First-principles data

| compound | space group | system | expt. | method | calculated band gap Eg [eV] |
|---|---|---|---|---|---|
| NiAgIn4 | P4/mmm | at 3 GPa | - | GGA-PBEsol | 0.00 |
| alpha-Sn | Fd-3m | +4.5% biaxial strain in the (001) plane, other dimensions held | unstrained Sn (α, Fd-3m): band gap 0.0 eV (300 K) | WC | 0.00 |
| Zn3Al | C2/m | -2% biaxial strain in the (010) plane | - | HSE06 hybrid DFT | 0.00 |
| RbNaTeI6 | P312 | - | - | DD-RSH-CAM | 3.50 |
| InAl3P3As | P3m1 | - | - | DFT-LDA | 1.28 |
| Ti2InAlC | P4/mmm | - | - | HSE06 hybrid DFT | 0.00 |
| TiPt2Cu | I4/mmm | - | - | HSE06 hybrid DFT | 0.00 |
| V4Fe5CoAl2 | I4/mmm | - | - | PBEsol+DMFT | 0.00 |
| In4NAs2Sb | I-42m | at 0.5 GPa | - | HSE06 hybrid DFT | 0.00 |
| SrCaSc2P2O2 | Pm | - | - | GGA-PBEsol | 1.41 |
| InGa2AlAs4 | Pmm2 | +1.6% biaxial strain in the (001) plane | - | HSE06 hybrid DFT | 1.18 |
| hexagonal MoP | - | +3% biaxial strain in the (11-20) plane, other dimensions held | unstrained MoP (P-6m2): band gap 0 eV (a metal, no gap) | HSE03 | 0.00 |